Formula	Functional	Characteristic Debye temperature Θ [K]	experiment
half-Heusler titanium cobalt antimonide	r2SCAN0	408	Debye temperature 416 K (polycrystal, from elastic constants, from speeds of sound)